Calculations on Cu2ZnB2S5 in Cm with DFT-HSE06 yield a calculated band gap Eg of 1.61 eV.

With evGW0, we obtain for orthorhombic HNSi in Pca21, orthorhombic a calculated band gap Eg of 7.70 eV.

With DFT-HSE06, we obtain for scheelite-type AgIO4 a calculated band gap Eg of 1.50 eV. As measured, AgIO4 (I41/a) has a band gap of 1.69 eV (direct).

With r²SCAN+U, we obtain for MgCoO3 in P-1 a calculated band gap Eg of 1.58 eV.

With DFT-r2SCAN, we obtain for monoclinic N6ReTaTh2 in P21/c, monoclinic a calculated band gap Eg of 0.00 eV.

Calculations on LiAlC in Pnma with DFT-HSE06 yield a calculated band gap Eg of 1.65 eV.

With DFT-HSE06, we obtain for hexagonal BaBe3O4 in P-62c, hexagonal a calculated band gap Eg of 5.88 eV.

With r²SCAN+rVV10, we obtain for hexagonal CsI3La in P63/mmc, hexagonal a calculated band gap Eg of 0.00 eV.

Calculations on LaRhO3 in Pnma with r²SCANh yield a calculated band gap Eg of 1.73 eV. In the lab, it shows a band gap of 1.35 eV.

Calculations on hexagonal CaCdO2 in P63/mmc, hexagonal with r²SCANh yield a calculated band gap Eg of 3.22 eV. Experimentally, Cd0.5Ca0.5O (alloy, Fm-3m) has an optical gap of 2.83 eV.

Calculations on monoclinic AlBiO3 in Cm, monoclinic with DFT-HSE06 yield a calculated band gap Eg of 3.18 eV.

With DFT-HSE06, we obtain for monoclinic CsFHgSe in C2/m, monoclinic a calculated band gap Eg of 3.18 eV.

Calculations on BeV2SiO8 in P-4 with DD-r²SCANH yield a calculated band gap Eg of 6.99 eV.

With r²SCAN+rVV10, we obtain for RbInGe2Te6 in P1 a calculated band gap Eg of 1.20 eV.

Calculations on monoclinic LuMg2N4Ta in P2/c, monoclinic with DD-RSH-CAM with spin-orbit coupling yield a calculated band gap Eg of 1.92 eV.

Calculations on LuRhO3 in R-3 (no spin) with DFT-r2SCAN yield a calculated band gap Eg of 1.88 eV. When LuRhO3 (Pnma) is measured, the band gap is 2.2 eV.